Simulation summary

We ran HSE06@PBE on Bi at a substitutional site in S in P3221, no. 154 (1 in every 27 substituted) and found that its calculated gap between the highest occupied and lowest unoccupied levels is 1.415 eV, its net spin magnetisation per cell is 1 μB and its largest on-site spin moment is 0.265 μB.
We ran hybrid DFT (HSE06) on the (11-20) surface plane of Al2AsSb in R3m, no. 160 (12.7 Å slab) and found that its VBM depth below vacuum is 5.38 eV.
We ran DFT (PBE) on a neutral P vacancy defect (next to 2 Al and 2 Ga) in InGaAlP3 (indium gallium aluminum phosphide) in Imm2, no. 44 (relative to the pure elements, supercell of 30 atoms) (remark: doubtful: it includes the strain energy of another functional's geometry) and found that its energy of formation is 3.55 eV.
We ran HSE06@PBE on 2H-SiC in P63mc, no. 186 and found that its calculated widest band gap in the vicinity of the Fermi level is 3.202 eV and its calculated gap between the highest occupied and lowest unoccupied levels is 3.202 eV. In the lab, SiC (P63mc) shows a band gap of 3.2 eV (2H).
When a sheet of TiS3 (titanium sulfide) in P21/m, no. 11 (2-layer slab) is calculated with DFT (LDA), the EA is 5.43 eV.
When YSc2AlN4 (yttrium scandium aluminum nitride) in Cm, no. 8 is calculated with DFT (PBEsol) (remark: doubtful: the gap is so narrow that the bands may be inverted), the electron effective mass is 0.25 m0.
When the (11-20) surface plane of ScTaC2 (scandium tantalum carbide) in R-3m, no. 166 (6.3 Å slab) is calculated with DFT (PBEsol), the vacuum work function is 3.54 eV.
When the (111) surface plane of CuAl3 intermetallic in Pm-3m, no. 221 (11.4 Å slab) is calculated with DFT (r2SCAN), the vacuum work function is 4.00 eV.
We ran DFT (PBEsol) on the (11-20) surface plane of CuTiO2 (copper titanium oxide) in R-3m, no. 166 (8.7 Å slab) and found that its mean nearest-neighbor separation is 1.886 Å, its z_max − z_min of the slab's atomic positions is 7.181 Å and its closest atom–atom distance is 1.821 Å.
When a neutral O vacancy (site 3 of 3) in Ruddlesden–Popper Sr3Ti2O7 in I4/mmm (48-atom cell) is calculated with B3LYP (remark: doubtful: the moment doesn't fit the electron count, so bands are partly filled on this k-mesh), the calculated widest band gap in the vicinity of the Fermi level is 3.502 eV, the calculated gap between the highest occupied and lowest unoccupied levels is 0.000 eV, the net spin magnetisation per cell is 1 μB and the largest on-site spin moment is 0.159 μB. Experiment gives undoped Sr3Ti2O7 (layered perovskite, I4/mmm) a band gap of 3.2 eV.
When the (10-10) surface plane of wurtzite CdTe in P63mc, no. 186 (4.0 Å slab) is calculated with WC, the EA is 3.75 eV. Experiment gives CdTe (F-43m) an electron affinity of 4.2 eV.
We ran DFT (PBE) on the (110) surface of rock-salt BaS in Fm-3m (13.7 Å film) and found that its specific surface energy is 0.65 J/m².
We ran DFT (LDA) on LiRh2Si2 (lithium rhodium silicide) in P4/mbm, no. 127 and found that its mean density of states in a window of roughly ±0.4 eV centred on EF is 0.257 states/eV per atom.
We ran DFT (r2SCAN) on Mg2TiSn3O10 in Cm (remark: doubtful: it includes the strain energy of another functional's geometry) and found that its formation energy is -2.43 eV per atom.
We ran DFT (LDA) on neutral Mo on the Ta site in TaMoN2 (tantalum molybdenum nitride) in P-6m2, no. 187 (relative to the pure elements, supercell of 36 atoms) (remark: doubtful: it includes the strain energy of another functional's geometry) and found that its energy of formation is 1.35 eV.
We ran hybrid DFT (HSE06) on MoWSe2S2 in P3m1, no. 156 and found that its calculated widest band gap in the vicinity of the Fermi level is 1.163 eV and its calculated gap between the highest occupied and lowest unoccupied levels is 1.163 eV. In experiments on MoWSe2S2 (alloy, P63/mmc), the optical gap is 1.74 eV (nanostructure, UV-Vis absorbance).
When Ni2Au in C2/m is calculated with MACE-MPA-0 (machine-learned potential), the V/N is 13.5 Å^3/atom.
When the (100) surface of Si3C2Ge in C2 (15.2 Å film) is calculated with DFT (r2SCAN) (remark: doubtful: the gap is so narrow that the bands may be crossed or inverted), the calculated Eg is 0.07 eV.
When CoPtNiAl3 intermetallic in Amm2, no. 38 is calculated with SevenNet-l3i5 (machine-learned potential), the lowest zone-centre optic mode frequency (negative when imaginary) is 51.68 cm^-1.
We ran DFT (PBE) on a neutral Te vacancy defect in TeSe2 in P43212, no. 96 (Se-rich limit, 24-atom supercell) and found that its energy of formation is 0.60 eV.
When a S atom occupying a P lattice site in CaCuP (calcium copper phosphide) in P63/mmc, no. 194 (1 in every 8 substituted) is calculated with PET-OMAD-S (machine-learned potential), the substitution energy E_sub is -0.55 eV.
We ran DFT (PBE) on the (010) surface plane of Mo2AsP in Pmc21, no. 26 (6.4 Å slab) and found that its mean nearest-neighbor separation is 2.393 Å, its z_max − z_min of the slab's atomic positions is 5.084 Å and its closest atom–atom distance is 2.344 Å.
We ran DFT (PBEsol) on the neutral O self-interstitial in InAlO3 (indium aluminum oxide) in P63/mmc, no. 194 (relative to the pure elements, supercell of 30 atoms) and found that its energy of formation is 1.99 eV.
When YAl3N4 (yttrium aluminum nitride) in Cm, no. 8 is calculated with DFT (PBE), the unit-cell edge length a is 11.93 Å, the unit cell dimension b is 3.297 Å, the cell length c is 5.770 Å, the ρ is 3.760 g/cc, the mean nearest-neighbor separation is 1.946 Å and the cell angle beta (conventional cell) is 118.4 °.